DFT results

HSE06 predicts that HNiOCl (space group R3m, No. 160) (remark: doubtful: it includes the strain energy of another functional's geometry) has an E$_{form}$ of -1.24 eV/atom. HSE06 gives a (100) slab of lanthanum tin oxide La$_4$Sn$_2$O (space group I4/mmm, No. 139) (d$_{slab}$ = 12.1 Å) an electronic density of states near the Fermi level (within about 0.2 eV) of 0.918 states/eV per atom. r2SCAN predicts that tantalum replacing tungsten in strontium tungsten gallium oxide SrWGaO$_5$ (space group C2/c, No. 15) (1/4 substitution) has a substitutional energy of -3.49 eV. HSE06+D3(BJ) gives a sheet of PbCdBr2I2 (space group C2/m) (3 layers) (remark: doubtful) a hole effective mass (harmonic mean over directions) of 0.700 m_0. r2SCAN gives In$_5$As$_3$S$_3$ (space group Pm, No. 6) a cell parameter a of 4.188 Å, a b lattice parameter of 12.53 Å and a unit-cell parameter c of 5.998 Å. WC gives a (110) slab of Ti$_4$NiZn intermetallic (space group P4/mmm, No. 123) (d$_{slab}$ = 8.4 Å) a work function Φ of 3.47 eV. r2SCAN predicts that the (100) surface of Si3C2Ge (space group Pmn21) (9.3 Å film) has a γ$_{surf}$ of 1.59 J m⁻². PBEsol predicts that Ga substituting for Co in MnCo2Sn (space group Fm-3m) (12.5% Ga) has an electronic density of states near the Fermi level (within about 0.4 eV) of 0.449 states/eV per atom, a degree of spin polarisation around E$_F$ of 11.20 %, a total magnetic moment per cell of 20.16 μ_B and a maximum site-projected spin moment of 3.233 μ_B. r2SCAN+rVV10 predicts that cadmium replacing gold (site 2 of 2) in thallium gold sulfide Tl$_2$Au$_4$S$_3$ (space group Pmmn, No. 59) (1/16 substitution) has a substitutional energy of 0.41 eV. HSE06 predicts that the neutral nitrogen self-interstitial in indium gallium nitride InGa$_6$N$_7$ (space group R3, No. 146) (supercell size: 28 atoms) has a theoretical gap between the highest occupied and lowest unoccupied levels of 1.273 eV, a total magnetic moment per cell of 1 μ_B and a maximum site-projected spin moment of 0.309 μ_B. HSE06 predicts that the thallium indium iodide TlIn$_4$I$_5$ (space group R$\bar{3}$m, No. 166) has a theoretical largest gap near E$_F$ of 1.884 eV and a theoretical gap between the highest occupied and lowest unoccupied levels of 1.884 eV. In the lab, Ti3Pt5 (Ibam) shows a volume of 15.21 Å³/atom (diffraction). r2SCAN predicts that Ti$_3$Pt$_5$ intermetallic (space group P4/mmm, No. 123) has an atomic volume of 15.6 A^3/atom. r2SCAN+SOC predicts that Zr$_{11}$ScNb$_2$Rh$_{10}$ intermetallic (space group Cm, No. 8) has an electronic density of states near the Fermi level (within about 0.4 eV) of 0.690 states/eV per atom. HISS gives a (100) slab of MoAl$_4$ intermetallic (space group I4/m, No. 87) (d$_{slab}$ = 16.4 Å) (remark: doubtful: it includes the strain energy of another functional's geometry) a γ$_{surf}$ of 2.00 J m⁻². HSE06 predicts that the (010) surface of Ca2PdAu (space group P21/m) (6.7 Å film) (remark: doubtful: it includes the strain energy of another functional's geometry) has a γ$_{surf}$ of 0.80 J m⁻². PBEsol gives Cu$_3$ZnAl$_2$ intermetallic (space group Imma, No. 74) an electronic density of states near the Fermi level (within about 0.4 eV) of 0.188 states/eV per atom. r2SCAN gives a neutral B vacancy (9-fold site) in MoMn2B4 (space group Immm) (35-atom cell) a maximum atomic displacement in the host lattice of 0.067 Å. PBEsol+DMFT predicts that the zirconium titanium chromium nitride Zr$_2$Ti$_4$CrN$_7$ (space group I4/mmm, No. 139) (remark: not the ground state) has a largest long-lived d-shell local moment in the paramagnetic state of 2.488 μ_B and a highest instantaneous on-site magnetic moment of the d electrons of 2.905 μ_B. M06 predicts that the magnesium copper aluminum selenide Mg$_2$CuAlSe$_4$ (space group I$\bar{4}$2m, No. 121) has a theoretical largest gap near E$_F$ of 3.522 eV and a theoretical gap between the highest occupied and lowest unoccupied levels of 3.522 eV. LDA predicts that a (001) slab of sodium chromium fluoride NaCrF$_6$ (space group Fm$\bar{3}$m, No. 225) (d$_{slab}$ = 12.2 Å) has an electronic density of states near the Fermi level (within about 0.2 eV) of 0.953 states/eV per atom, a degree of spin polarisation around E$_F$ of 100 % and a maximum site-projected spin moment of 0.974 μ_B. r2SCAN gives a (110) slab of Sc$_5$Ru$_4$Rh intermetallic (space group P4/mmm, No. 123) (d$_{slab}$ = 4.5 Å) a nearest-neighbor distance averaged over all atoms of 2.585 Å, a film thickness (nucleus to nucleus) of 3.439 Å and a minimum atomic pair distance r$_{min}$ of 2.474 Å. HSE06 gives manganese replacing copper in Cu$_2$BeSiTe$_4$ (space group I$\bar{4}$2m, No. 121) (1/8 substitution) a substitutional energy of 0.36 eV. PBEsol gives a (100) slab of Ti$_2$Pt$_3$Zn intermetallic (space group C2/m, No. 12) (d$_{slab}$ = 4.1 Å) an electronic density of states near the Fermi level (within about 0.2 eV) of 0.815 states/eV per atom and a maximum site-projected spin moment of 0.000 μ_B. r2SCAN predicts that a neutral silver-site vacancy in Nb$_2$MoRu$_4$Ag intermetallic (space group P4/mmm, No. 123) (supercell size: 32 atoms) has a maximum atomic displacement in the host lattice of 0.105 Å.